According to DFT-r2SCAN, the tungsten beryllium boride WBe2B2 (space group P-3m1) has a calculated energy gap of 0.00 eV.
At the r²SCAN+rVV10, averaged at 300 K level, Cd2P2Se6 (space group R-3) shows a mean hole effective mass m_h* of 0.92 m₀.
At the r²SCAN+rVV10 level, the sodium calcium tantalum oxide NaCaTa2O6 (space group Amm2) shows a calculated density of 7.51 g cm⁻³, an E_hull (compound itself excluded from the hull) of 100 meV per atom, an E_coh of 6.71 eV atom⁻¹ and a total density of states (TDOS) at E_F of 0.18 per eV per atom.
According to DFT-r2SCAN, the yttrium beryllium aluminum phosphide YBe4Al4P8 (space group P-3m1) has a calculated density of 2.61 g cm⁻³, an E_hull (compound itself excluded from the hull) of 69 meV per atom, an E_coh of 4.22 eV atom⁻¹ and a total density of states (TDOS) at E_F of 0.15 per eV per atom.
At the DFT-r2SCAN level, ordered Mg0.5Cd0.5SiSe3 (space group C2) shows an atomic volume of 27.3 Å3/atom.
According to DFT-PBEsol, the lanthanum scandium cobalt boride LaScCo4B4 (space group P4/mmm) has a λ × mean-squared phonon energy of 335 meV² and an electron-phonon-coupling-weighted log-average phonon energy of 27.3 meV.
At the DFT-HSE06 level, CuAlBr2Cl2 (space group C2) shows a calculated energy gap of 4.38 eV. In the lab, CuAlBr2Cl2 (alloy, P-42c) shows an optical gap of 4.39 eV (diffuse reflectance onset).
At the DFT-r2SCAN level, the lithium molybdenum oxide Li2MoO4 (space group I-4) shows a formation energy from the elements of -2.27 eV atom⁻¹. Experiment gives Li2MoO4 (R-3) a formation enthalpy of -1520 kJ/mol (298.15 K, National Bureau of Standards evaluation of thermochemical measurements).
According to DFT (LDA), Li3Cu2SbO6 (space group C2/m) (compare: mixture) has a LDA equilibrium volume of 9.28 Å3/atom, an E_form calculated within the LDA of -1.618 eV atom⁻¹ and a maximum local magnetic moment (LDA) of 0.54 μ_B.
At the DFT-r2SCAN level, CaLuReO6 (space group P2) shows a formation energy from the elements of -2.62 eV atom⁻¹.
According to time-dependent r²SCAN, the ruthenium osmium aluminum silicide RuOs3AlSi3 (space group R3) has a main EELS peak energy (TDDFT) of 24.3 eV.
According to DFT-r2SCAN, the niobium nickel phosphide NbNiP2 (space group Pnma) has a v_F (rms) of 3.65 10⁵ m/s.